First-principles data

1. Hf1 In1 Li1 S6 Zr1(001) (C2): r2SCAN+rVV10 (remark: may be polar) specific surface energy 0.45 J/m2
2. rhombohedral LaOF (R-3m): HSE06 hybrid DFT computed E_gap 5.85 eV
3. Ag1 Rb1 Se2 Te1 Zr1(011) (Cmcm): r2SCAN+rVV10 specific surface energy 0.44 J/m2
4. Mo3 N6 Y2 (P63/mcm): r2SCAN meta-GGA bulk modulus 245 GPa
5. In1 La3 N2(10-12) (P63/mmc): r2SCAN meta-GGA work function φ 2.71 eV
6. Na16Hg3Te8 (R3m): r2SCAN+rVV10 volume per atom 31.0 Å^3/atom
7. full-Heusler MgPd2Sb: r2SCAN+rVV10 theoretical density 8.83 g cm⁻³, decomposition energy (negative if stable) 22 meV/atom, atomisation energy per atom 3.97 eV/atom, DOS at EF 0.29 per eV per atom
8. F8 Nb1 Ni1 (P-1): HSE06 hybrid DFT computed E_gap 1.96 eV
9. NaLi3F4 (Pm-3m): r2SCAN meta-GGA volume per atom 9.3 Å^3/atom
10. N4 Th1 Zr2 (Pnma): r2SCAN meta-GGA bulk modulus 194 GPa
11. CaSiN2 (P212121): r2SCAN meta-GGA volume per atom 12.3 Å^3/atom [experiment: CaSiN2 (Pbca): volume = 12.11 Å³/atom (150 K, diffraction)]
12. Ba2 Hf1 O4 (I4/mmm): r2SCAN+U G-modulus 62 GPa, Young modulus 159 GPa